Simulation summary

| Compound | Symmetry | System | Functional | Volume per atom [A^3/atom] | measured |
|---|---|---|---|---|---|
| MnZnTe2 | P-4m2, no. 115 | - | rVV10 | 28 | - |
| LaAs2O4I | P4/mmm, no. 123 | - | r2SCAN-L | 17 | - |
| Ir3Zn | I4/mmm, no. 139 | - | r2SCAN-L | 14 | - |
| TiTaCu4 | Immm, no. 71 | - | PET-OMat-S (machine-learned potential) | 14 | - |
| Zr2TaSn | Cmcm, no. 63 | - | DFT-HSE06 | 21 | - |
| CuNbAl2 | P4/mmm | - | DFT-PBEsol | 15 | - |
| Ag3SO4F | P-43m, no. 215 | - | SevenNet-l3i5 (machine-learned potential) | 15 | - |
| RbCd4P2Sb | R-3m | - | DFT-PBEsol | 27 | - |
| La2SeSCl2 | Pmn21, no. 31 | - | DFT-HSE06 | 25 | - |
| LaCu2GeSi | I4mm, no. 107 | - | DFT-r2SCAN | 18 | - |
| La4Al4SeS | C2/m | - | DFT-HSE06 | 26 | - |
| KLuTe2 | R-3m, no. 166 | - | r2SCAN-L | 34 | - |
| IrPd | R-3m, no. 166 | - | DFT-r2SCAN | 14 | - |
| ZnLaNi2As2 | P-3m1, no. 164 | - | r2SCAN+rVV10 | 17 | - |
| HfSnS4 | P-3m1, no. 164 | - | rVV10 | 23 | - |
| wolfram | Pm-3n, no. 223 | biaxial ε∥ = -2.4%, (110) plane | DFT-r2SCAN | 16 | unstrained W (Pm-3n): volume 16.42 Å³/atom (diffraction) |